DFT results

Formula & Symmetry & System & Theory & Atomic volume [Å^3/atom] & measured \\
\hline
anti-NiAs-type NbN & - & - & PBEsol & 11 & volume = 10.55 Å³/atom (diffraction) \\
CdHgTe2 & P-4m2 & external pressure of 4 GPa & Stillinger-Weber (force field) & 31 & - \\
CoPdSi2 & P4/mmm & - & PET-OMat-S (machine-learned potential) & 12 & - \\
1T-TaSe2 & P-3m1 & - & PBE+D3(BJ) & 21 & TaSe2 (P63/mmc): volume = 21.58 Å³/atom (diffraction) \\
BaAl2PbO6 & R32 & external pressure of 6 GPa & PBE & 11 & - \\
rock-salt PbTe & Fm-3m & external pressure of 0.5 GPa & LDA & 32 & PbTe (Fm-3m) at ambient pressure: volume = 33.36 Å³/atom (120 K, diffraction) \\
B2 MnPd & Pm-3m & -2% uniaxial strain along [001] & PET-OMat-S (machine-learned potential) & 15 & unstrained MnPd (Pm-3m): volume = 15.63 Å³/atom (diffraction) \\
SiWO5 & Pm & +0.5% (001) biaxial strain & rev-vdW-DF2 & 13 & - \\
CoPt2Cu & R3m & - & PBEsol & 13 & - \\
Ta3NbC4 & Cmmm & - & PBEsol & 11 & - \\
Ge3Si2 & R-3m & -1.2% (0001) biaxial strain & GFN1-xTB (tight binding) & 23 & - \\
Pt3Ni4 & C2/m & spins ferromagnetic & PBEsol & 13 & - \\
Ba2ScGaO4F2 & I4/mmm & -1% (110) biaxial strain & LDA & 13 & - \\
Y2AlSi2 & Immm & - & PBEsol & 20 & volume = 20.17 Å³/atom (diffraction) \\
beta-tin Si & - & - & LDA & 15 & Si (Fd-3m): volume = 20.02 Å³/atom (300 K, diffraction) \\
Ge2BiSb3Te8 & R3m & - & PBE & 31 & - \\
LiBiO3 & R-3c & - & r2SCAN & 12 & - \\
GaAl4As5 & Imm2 & - & GFN1-xTB (tight binding) & 22 & - \\
Tm2MnSi3 & P63/mmc & - & PBE & 18 & - \\
rock-salt LiCl & Fm-3m & external pressure of 12 GPa & LDA & 13 & LiCl (Fm-3m) at ambient pressure: volume = 17.00 Å³/atom (diffraction) \\
Li6CoCl8 & Fm-3m & - & LDA & 16 & volume = 17.99 Å³/atom (diffraction) \\
fcc Pt & - & external pressure of 5 GPa & r2SCAN & 15 & Pt (Fm-3m) at ambient pressure: volume = 15.09 Å³/atom (diffraction) \\
Ti3CN & R-3 & - & PET-OMat-S (machine-learned potential) & 12 & - \\
Co5Cu3 & P-6m2 & - & PBE & 11 & - \\